Computed values

compound, space group, system, theory, remark, result, experimental value
MgSiN2, R-3m, -, DFT (PBEsol), -, formation energy per atom -1.06 eV atom⁻¹, -
Cu7InO4, C2/m, -, DFT (r2SCAN), -, electron effective mass m* 0.19 m₀, -
VFeSb, F-43m, on the lattice of NbFeSb, PBE+U, doubtful, lowest Γ-point phonon frequency excluding acoustic modes (imaginary reported as negative) 162.8 cm⁻¹, -
ZrSnS4, P-3m1, -, GW (G0W0 from LDA), -, computed min. direct gap 2.396 eV, -
GeScBiTe4, I-4m2, +2% uniaxial deformation along [001], DFT (r2SCAN), -, volume per atom 32.4 Å^3/atom, -
PbSnO2, P4/nmm, -, rev-vdW-DF2, -, single-crystal elastic constant C13 14.51 GPa; single-crystal elastic constant C33 23.88 GPa; single-crystal elastic constant C44 20.40 GPa; Poisson's ratio (Hill) 0.265, -
InVO4, Cmcm, -, DFT (LDA), -, formation energy per atom -2.34 eV atom⁻¹, -
VHfS2Se2, -, freestanding sheet, RPBE, doubtful, WF 5.31 eV, -
SnPtS4, P2/m, "+2% biaxial strain in the (100) plane, other dimensions held", GW (G0W0 from PBE), -, computed band gap 1.48 eV, -
NaLaZr2O6, Pmma, +3.6% biaxial strain in the (010) plane, DFT (PBE), -, electron effective mass m* 0.80 m₀, -
Hf2ZrGeSi2N8, C2, +1% uniaxial strain along [010], DFT (PBEsol), doubtful: the differences between the cells may be largely numerical noise or rounding, electron effective mass m* 0.66 m₀, -
ordered PtGe0.5Si0.5, Pm, -, PET-OMat-S (machine-learned potential), -, formation energy per atom -0.49 eV atom⁻¹, -
ordered Ge0.25Si0.75, P3m1, -, DFT (LDA), -, volume per atom 20.3 Å^3/atom, -
2H-InCuO2, P6_3/mmc, (11-20) plane strained biaxially by -0.8%, DFT (PBEsol), -, (11-20) out-of-plane strain 0.855 %, -
ZnI2, -, freestanding sheet, DFT (PBEsol), -, computed band gap 2.77 eV, -
ordered Zr0.25Hf0.25Ti0.5O2, P-1, (001) plane strained biaxially by -1%, CHGNet 0.3.0 (machine-learned potential), -, volume per atom 11.7 Å^3/atom, -
CoRh, P-6m2, -, DFT (PBE), without LO-TO splitting, highest Γ-point phonon frequency 259 cm⁻¹, -
ReMoS3Se, -, freestanding sheet, DFT (r2SCAN), doubtful, WF 4.32 eV, -
FeZn3Br8, -, freestanding sheet, DFT (r2SCAN), -, total magnetic moment per atom 0.33 Bohr magnetons per atom, -
cinnabar (HgS), P3221, -2% biaxial strain in the (0001) plane, PBE+D3(BJ), without LO-TO splitting, highest Γ-point phonon frequency 319 cm⁻¹, unstrained HgS (P3121): highest zone-centre phonon = 342 cm⁻¹ (Raman and infrared spectroscopy)
WZrLi2O6, P4/m, -, DFT (PBE), doubtful, reciprocal of the direction-averaged inverse hole effective mass 0.567 m₀, -
LuAlMgO4, I4mm, -, DFT (LDA), -, computed min. direct gap 2.082 eV, -
MoTe2, -, "sheet, +4.5% uniaxial strain in its plane, at right angles to a shortest lattice vector, other dimensions held", DFT (PBEsol), -, computed min. direct gap 1.031 eV, -
CuCoPtNi, Pmmm, +1.5% biaxial strain in the (100) plane, DFT (r2SCAN), -, total DOS at the Fermi energy 0.578 states/eV per atom; average electron speed at the Fermi level 4.760 10⁵ m/s; spin polarisation near the Fermi level -58.52 %; largest single-site spin moment (m_max) 2.144 μ_B, -